monoclinic NbWTi2O8 (Cm, #8), biaxial ε∥ = +1%, (001) plane
functional: CHGNet 0.3.0 (machine-learned potential)
volume: 13.6 Å³/atom

CuCrS2 (R3m), +3% biaxial strain in the (0001) plane
functional: DFT (PBEsol)
largest spin moment on one atom: 2.654 μB
energy relative to the unstrained cell: 12.87 meV/atom
experiment: unstrained CuCrS2 (R3m): ordered moment = 2.37 μB (for Cr, by neutron diffraction)

monoclinic Mo2V2S7Se (Pm, #6), -1% strain applied along the [001] axis
functional: PBE+D3(BJ)
volume: 17.0 Å³/atom

monoclinic Cd3HgSTe3 (Pm, #6), biaxial ε∥ = -0.5%, (100) plane
functional: DFT (PBEsol)
longest distance from S to its first shell of neighbours: 2.636 Å
strain normal to the (100) plane: 0.413 %

InGaSe2, 2D slab, ε = +2% along the shortest lattice translation, zero transverse strain
functional: DFT (PBEsol)
remark: without LO-TO splitting
highest zone-center phonon: 263 cm-1

CaCu3Ti4O12 (Im-3), +0.75% biaxial strain in the (111) plane
functional: DFT (PBEsol)
magnetic moment: 0.15 μB/atom

BiSbSe3 (C2/m)
functional: HSE06@PBE
remark: doubtful: the step to a band edge, which was taken from another method's bands, may not hold here
calculated band gap: 0.51 eV

MnCd4S5 (P3m1)
functional: r2SCAN meta-GGA
calculated band gap: 0.84 eV

tetragonal HfZrSi2O8 (I-4m2, #119), biaxial ε∥ = -1.5%, (001) plane
functional: DFT (PBEsol)
volume: 10.6 Å³/atom

hexagonal W3ZrS4Se4 (P-6m2, #187), +2.4% biaxial strain in (0001), no Poisson relaxation
functional: GFN1-xTB (tight binding)
remark: doubtful: it relaxed to a cell whose proportions differ from the given one's by over 8%
energy relative to the unstrained cell: 12.57 meV/atom
mean in-plane stress, positive in tension: 4.363 GPa

trigonal AgGaOS (P3m1, #156)
functional: MACE-MPA-0 (machine-learned potential)
remark: without LO-TO splitting
highest zone-center phonon: 387 cm-1

rhombohedral GaAlSb2 (R3m, #160)
functional: r2SCAN+rVV10
volume: 29.0 Å³/atom

orthorhombic SrCaC2O6 (Pmc2_1, #26), biaxial ε∥ = +1.5%, (001) plane
functional: DFT (PBE)
energy relative to the unstrained cell: 1.641 meV/atom
mean in-plane stress, positive in tension: 1.535 GPa

InAl5N6 (R3)
functional: DFT (PBEsol)
remark: doubtful: it includes the strain energy of another functional's geometry
formation energy: -1.36 eV/atom

rutile (TiO2), uniaxial ε_[100] = +2%, ε⊥ = 0
functional: DFT (PBEsol)
mean distance to the nearest neighbour: 1.949 Å
shortest distance from Ti to its first shell of neighbours: 1.949 Å
longest distance from Ti to its first shell of neighbours: 2.003 Å

rhombohedral Zr3O (R-3c, #167)
functional: DFT (PBE)
volume: 18.1 Å³/atom
experiment: volume = 17.83 Å³/atom (diffraction)

orthorhombic MnZn3SeTe3 (Amm2, #38), under 4 GPa
functional: DFT-LDA
largest spin moment on one atom: 4.066 μB

tetragonal CuO (P4_2/mmc, #131)
functional: DFT (PBE)
volume: 11.3 Å³/atom
experiment: CuO (C2/c): volume = 10.13 Å³/atom (diffraction)

tetragonal HfNbN2 (P4/mmm, #123), +2% strain applied along the [100] axis
functional: PET-OMat-S (machine-learned potential)
volume: 11.4 Å³/atom

4H-SiC, +2% strain applied along the [11-20] axis
functional: HSE03
calculated smallest direct gap: 4.140 eV
experiment: unstrained SiC (3C, F-43m): smallest direct gap = 6.0 eV (298 K)

SbGa2P3 (Imm2)
functional: DFT (PBEsol)
density of states within about 0.2 eV of the Fermi level: 0.157 states/eV per atom

tetragonal Sc3In2N5 (I4/mmm, #139), biaxial ε∥ = -2%, (001) plane
functional: DFT (PBEsol)
lattice constant a: 3.149 Å
lattice constant c: 23.15 Å
density: 6.286 g/cm³
mean distance to the nearest neighbour: 2.221 Å
shortest distance from Sc to its first shell of neighbours: 2.209 Å
longest distance from Sc to its first shell of neighbours: 2.332 Å

hexagonal SrZrSe3 (P6_3/mmc, #194), under 0.5 GPa
functional: r2SCAN meta-GGA
volume: 27.6 Å³/atom

rocksalt SnS (Fm-3m, #225)
functional: PET-OMAD-S (machine-learned potential)
longitudinal speed of sound in a polycrystal: 4.239 km/s
transverse speed of sound in a polycrystal: 2.175 km/s
elastic Debye temperature: 252.7 K
experiment: SnS (Pnma): longitudinal speed of sound = 3715 m/s (ultrasonic pulse echo), transverse speed of sound = 1701 m/s (ultrasonic pulse echo); SnS (orthorhombic, Pnma): Debye temperature = 270 K (80 K)

tetragonal BaSrTi2O6 (P4/mmm, #123), -1% strain applied along the [001] axis
functional: PBE0
calculated smallest direct gap: 4.231 eV
experiment: BaSrTi2O6 (alloy, Pm-3m): smallest direct gap = 3.96 eV (film, optical transmittance)

hexagonal EuV6Ge6 (P6/mmm, #191)
functional: PBE+U
largest spin moment on one atom: 6.600 μB

trigonal Ge2VBiS5 (P3m1, #156), under 1.5 GPa
functional: HSEsol
largest spin moment on one atom: 1.839 μB

tetragonal Y2Zr2O5Se2 (I4/mmm, #139), under 4 GPa
functional: DFT (PBEsol)
lattice constant a: 3.897 Å
lattice constant c: 24.00 Å
density: 5.451 g/cm³
mean distance to the nearest neighbour: 2.250 Å

monoclinic SnSi3O8 (C2, #5), under 6 GPa
functional: DFT (PBEsol)
hole mass (harmonic mean over directions): 2.250 m_e

TaMoO4, 2D slab
functional: DFT (PBEsol)
density of states within about 0.2 eV of the Fermi level: 0.299 states/eV per atom

cubic Pb2HfTiO6 (Fm-3m, #225)
functional: mBJ
hole mass (harmonic mean over directions): 0.553 m_e

tetragonal NbAs (I4_1md, #109)
functional: optB88-vdW
shear modulus (Hill average): 80.04 GPa
Young's modulus (Hill average): 205.0 GPa
elastic constant C11: 258.8 GPa
elastic constant C12: 130.1 GPa
elastic constant C13: 106.9 GPa
elastic constant C33: 209.7 GPa